Calculated properties

Within r²SCAN with independent particles and HSE06's gap, at long wavelengths, monoclinic mercury(I) molybdate (Hg2MoO4) in P2/c, monoclinic is found to have an independent-particle birefringence Δn in the long-wavelength limit of 0.278 and an independent-particle refractive index in the long-wavelength limit of 2.02.
hexagonal tungsten(IV) selenide (WSe2) in P6_3/mmc, hexagonal was studied in r²SCAN with independent particles and HSE06's gap, at long wavelengths, where its independent-particle birefringence Δn in the long-wavelength limit equals 0.512 and its independent-particle refractive index in the long-wavelength limit equals 3.54. Experiment gives it a size of the birefringence of 1.34 (layered, uniaxial, at 1550 nm, optically negative, spectroscopic ellipsometry) and a refractive index of 4.5.
monoclinic K8Pr6Se3S12 in P2, monoclinic was studied in r²SCAN+rVV10 with independent particles and HSE06's gap, at long wavelengths, where its independent-particle birefringence Δn in the long-wavelength limit equals 0.300 and its independent-particle refractive index in the long-wavelength limit equals 2.23.
Within r²SCAN+U with independent particles and r²SCAN+U's gap, at long wavelengths, CaYCrTcO6 in P21 is found to have an independent-particle birefringence Δn in the long-wavelength limit of 0.032 and an independent-particle refractive index in the long-wavelength limit of 2.39.
Within r²SCAN+rVV10 with independent particles and HSE06's gap, at long wavelengths, hexagonal Rb2Cu2SeS in P-6m2, hexagonal is found to have an independent-particle birefringence Δn in the long-wavelength limit of 0.437 and an independent-particle refractive index in the long-wavelength limit of 2.34.
Within an independent-particle absorption spectrum (r²SCAN+rVV10, shifted to HSE06's gap), trigonal CsSbP2S6 in P3, trigonal is found to have an independent-particle birefringence Δn in the long-wavelength limit of 0.253, a spread in the absorption edge across light polarizations of 0.00 eV, an independent-particle refractive index in the long-wavelength limit of 2.36, an ε∞ (IPA) of 5.55 and a calculated absorption onset relative to the band gap of 0.45 eV.
trigonal Mg3As2I12 in P-3, trigonal was studied in r²SCAN with independent particles and HSE06's gap, at long wavelengths, where its independent-particle birefringence Δn in the long-wavelength limit equals 0.147 and its independent-particle refractive index in the long-wavelength limit equals 2.10.
rhombohedral TiVO3 in R3c, rhombohedral was studied in r²SCAN+U with independent particles and r²SCAN+U's gap, at long wavelengths, where its independent-particle birefringence Δn in the long-wavelength limit equals 0.100 and its independent-particle refractive index in the long-wavelength limit equals 3.28.
orthorhombic DySBr in Pmmn, orthorhombic was studied in r²SCAN+rVV10 with independent particles and HSE06's gap, at long wavelengths, where its independent-particle birefringence Δn in the long-wavelength limit equals 0.116 and its independent-particle refractive index in the long-wavelength limit equals 2.12.
Within an independent-particle absorption spectrum (r²SCAN+rVV10, shifted to HSE06's gap), trigonal AgScP2Se6 in P-31c, trigonal is found to have an independent-particle birefringence Δn in the long-wavelength limit of 0.355, a spread in the absorption edge across light polarizations of 0.03 eV, an independent-particle refractive index in the long-wavelength limit of 2.75, an ε∞ (IPA) of 7.56 and a calculated absorption onset relative to the band gap of 0.11 eV.
orthorhombic SmCuO3 in Pnma, orthorhombic was studied in r²SCAN+U with independent particles and r²SCAN+U's gap, at long wavelengths, where its independent-particle birefringence Δn in the long-wavelength limit equals 0.585 and its independent-particle refractive index in the long-wavelength limit equals 3.12.
Within r²SCAN+rVV10 with independent particles and HSE06's gap, at long wavelengths, orthorhombic Na3Cu3SeS2 in Pmmn, orthorhombic is found to have an independent-particle birefringence Δn in the long-wavelength limit of 0.027 and an independent-particle refractive index in the long-wavelength limit of 2.47.
Within r²SCAN with independent particles and HSE06's gap, at long wavelengths, orthorhombic Ba3Cu2O6 in Cmmm, orthorhombic is found to have an independent-particle birefringence Δn in the long-wavelength limit of 0.582 and an independent-particle refractive index in the long-wavelength limit of 2.29.
Within r²SCAN with independent particles and HSE06's gap, at long wavelengths, monoclinic Lu2Sn4O7 in P2_1, monoclinic is found to have an independent-particle birefringence Δn in the long-wavelength limit of 0.064 and an independent-particle refractive index in the long-wavelength limit of 2.33.
Within r²SCAN with independent particles and HSE06's gap, at long wavelengths, orthorhombic KIn3Se3 in Pnnm, orthorhombic is found to have an independent-particle birefringence Δn in the long-wavelength limit of 0.198 and an independent-particle refractive index in the long-wavelength limit of 2.92.
Within r²SCAN with independent particles and HSE06's gap, at long wavelengths, W5Te2Se2S6 in P-6 is found to have an independent-particle birefringence Δn in the long-wavelength limit of 0.649 and an independent-particle refractive index in the long-wavelength limit of 3.54.
Within r²SCAN+U with independent particles and r²SCAN+U's gap, at long wavelengths, LiTiWO4 in P4122 is found to have an independent-particle birefringence Δn in the long-wavelength limit of 0.028 and an independent-particle refractive index in the long-wavelength limit of 2.43.
monoclinic Sr2CuTaO6 in C2/m, monoclinic was studied in r²SCAN+U with independent particles and r²SCAN+U's gap, at long wavelengths, where its independent-particle birefringence Δn in the long-wavelength limit equals 0.031 and its independent-particle refractive index in the long-wavelength limit equals 2.86.
Within r²SCAN+U with independent particles and r²SCAN+U's gap, at long wavelengths, Sr2OsMoO6 in P21/c is found to have an independent-particle birefringence Δn in the long-wavelength limit of 0.019 and an independent-particle refractive index in the long-wavelength limit of 2.99.
monoclinic KCuFe(PO4)2 in P2_1/c, monoclinic was studied in r²SCAN+U with independent particles and r²SCAN+U's gap, at long wavelengths, where its independent-particle birefringence Δn in the long-wavelength limit equals 0.134 and its independent-particle refractive index in the long-wavelength limit equals 1.88.
Within r²SCAN with independent particles and G0W0's gap, at long wavelengths, orthorhombic Hf8O15 in Imm2, orthorhombic is found to have an independent-particle birefringence Δn in the long-wavelength limit of 0.115 and an independent-particle refractive index in the long-wavelength limit of 2.23.
orthorhombic TbCuO3 in Pnma, orthorhombic was studied in r²SCAN+U with independent particles and r²SCAN+U's gap, at long wavelengths, where its independent-particle birefringence Δn in the long-wavelength limit equals 0.213 and its independent-particle refractive index in the long-wavelength limit equals 3.37.
Within an independent-particle absorption spectrum (r²SCAN+rVV10, shifted to HSE06's gap), orthorhombic dipotassium pentaselenide (K2Se5) in Cmcm, orthorhombic is found to have an independent-particle birefringence Δn in the long-wavelength limit of 0.139, a spread in the absorption edge across light polarizations of 0.31 eV, an independent-particle refractive index in the long-wavelength limit of 2.99, an ε∞ (IPA) of 8.92, a maximum theoretical power conversion efficiency (PCE) of a solar absorber layer 100 nm thick of 15.4 % and a calculated absorption onset relative to the band gap of 0.41 eV.
Li2Sr5Ca10Si4S18 in P3m1 was studied in r²SCAN+rVV10 with independent particles and HSE06's gap, at long wavelengths, where its independent-particle birefringence Δn in the long-wavelength limit equals 0.034 and its independent-particle refractive index in the long-wavelength limit equals 2.25.